Simulation summary

tetragonal Ca1 Cu1 Se4 Zn2 [I-42m, tetragonal], -1.2% uniaxial strain along [110] by DFT-r2SCAN (remark: doubtful: the average over energy may be far from the value at the Fermi level itself, and can even change the other way) → density of states within about 0.2 eV of the Fermi level 0.958 states/eV per atom
cubic Ba2 Gd1 O6 Re1 [Fm-3m, cubic] by PBE+U → largest spin moment on one atom 6.880 μB
TiMo4Al [C2/m] by DFT-PBEsol → energy of formation -0.14 eV/atom
trigonal Ag2 Li1 Se2 Tl1 [P-3m1, trigonal] by DFT-r2SCAN → mean electron mass 0.07 m_e
orthorhombic Ag2O (silver oxide) [Imma, orthorhombic] by AM05 → energy of formation 0.03 eV/atom; vs expt.: Ag2O (phase not stated): formation enthalpy = -31 kJ/mol (from decomposition to the elements)
cubic Hf3N4 [I-43d], +2.4% uniaxial strain along [111], other dimensions held by DFT-r2SCAN → theoretical band gap 1.38 eV; vs expt.: unstrained Hf3N4 (I-43d): band gap = 2.05 eV (soft X-ray absorption and emission spectroscopy)
cubic Cu4 Mg1 Ti1 [F-43m, cubic] by DFT-r2SCAN → energy of formation -0.06 eV/atom
monoclinic Mo1 S1 Se1 [Cm, monoclinic] by r2SCAN+D3(BJ) → volume 19.2 Å³/atom